First-principles data

Formula & Symmetry & Case & Method & Remark & Result & observed \\
\hline
Al$_{2}$BaSe$_{4}$ & I422 & - & PBE0 & - & computed E$_{g}$^dir 4.936 eV & - \\
Ba$_{2}$O$_{5}$W & Pnma & uniaxially strained by +3.6% along [100] & CHGNet 0.3.0+D3(BJ) (machine-learned potential) & - & strain energy E$_{s}$ 4.632 meV/atom; tension-positive uniaxial stress 2.392 GPa & - \\
PtRhScSn & I$\bar{4}$m2 & - & PBEsol & - & N(E) within ~0.2 eV of E$_{F}$ 0.370 states/eV per atom; Fermi-surface average of v$_{F}$ 3.036 10⁵ m/s; arithmetic mean of the Voigt and Reuss shear moduli 62.70 GPa; isotropic Young's modulus in the Voigt–Reuss–Hill (VRH) scheme 167.7 GPa; single-crystal elastic constant C11 219.5 GPa; single-crystal elastic constant C12 136.0 GPa & - \\
Ag$_{2}$Al$_{2}$Mg & C2/m & +2.4% biaxial strain parallel to (001) & r2SCAN & - & mean atomic volume 17.7 Å³/atom & - \\
SrYZn2Ga2 & P-3m1 & - & LDA & - & ΔH$_{f}$ -0.54 eV per atom & - \\
Ir2Si3 & P63/mmc & - & PBEsol & - & frequency of the lowest Γ-point optical mode (negative values denote imaginary frequencies) 63.55 cm^-1 & - \\
La$_{4}$O$_{4}$Se$_{3}$ & Amm2 & -2.4% biaxial strain in (010), no Poisson relaxation & HISS & - & computed E$_{g}$^dir 2.174 eV & unstrained La4O4Se3 (Amm2): band gap 1.89 eV (diffuse reflectance) \\
LaSc & P$\bar{6}$m2 & - & r2SCAN & - & basal-plane resistivity scaling figure of merit (ρ$_{0λ}$) 16.28 10⁻¹⁶ Ω m²; (ρλ)_c 16.69 10⁻¹⁶ Ω m² & - \\
MgNi$_{2}$Ta & P4/mmm & - & LAK & - & ΔH$_{f}$ -0.12 eV per atom & - \\
PtS$_{3}$TeZr & P3m1 & - & r2SCAN+rVV10 & - & frequency of the lowest Γ-point optical mode (negative values denote imaginary frequencies) 24.57 cm^-1 & - \\
AsGeNi$_{2}$Y & I4mm & - & PBEsol & without LO-TO splitting & highest Γ-point phonon frequency 273 cm^-1 & - \\
ordered Ge$_{0.625}$Si$_{0.375}$ & P$\bar{4}$3m & - & GW (G0W0@HSE06) & - & computed energy band gap 1.15 eV & - \\
AlCsSSe & Ama2 & uniaxially strained by +1% along [001] & MACE-MPA-0 (machine-learned potential) & - & strain energy E$_{s}$ 0.117 meV/atom; tension-positive uniaxial stress 0.104 GPa & - \\
Mo$_{4}$Nb$_{2}$W$_{3}$ & P$\bar{3}$m1 & +1% biaxial strain parallel to (0001) & r2SCAN & - & mean atomic volume 16.3 Å³/atom & - \\
AgGa$_{2}$V & P4/mmm & - & HSE06 & doubtful & Fermi-surface average of v$_{F}$ 4.807 10⁵ m/s & - \\
barium hafnium sulfide (BaHfS$_{3}$) & Cmmm & - & PBEsol & - & ΔH$_{f}$ -1.86 eV per atom & - \\